DFT-LDA predicts that SnZn2Se3 in Immm has a DOS within ~0.2 eV of EF of 0.211 states/eV per atom.
When SnS (Fm-3m) is measured, the volume is 24.39 Å³/atom (diffraction). r2SCAN+SOC predicts that rock-salt SnS has an average volume per atom of 24 Å³/atom.
PBE+D3(BJ) predicts that ZrTiN2I2 in Pmm2 has a computed direct band gap of 0.425 eV.
GGA-PBE predicts that InCuO in Pma2 has a longest O bond length in the first coordination shell of 1.873 Å.
As measured, unstrained Si3N4 (P31c) has a volume of 10.49 Å³/atom (diffraction). GGA-PBE gives α-Si3N4 (-1% (0001) biaxial strain) an average volume per atom of 11 Å³/atom.
SCAN gives Pb2HgSn2Te5 in P4mm (remark: doubtful: it includes the strain energy of another functional's geometry) a formation energy per atom of -0.1 eV/atom.
Experiment gives AlSb (F-43m) a band gap of 1.65 eV (zincblende). HSE06@PBE predicts that AlSb has a computed Eg of 1.7 eV.
GGA-PBE gives CoCu3 in R-3m a magnetic moment of 0.4 μB per atom.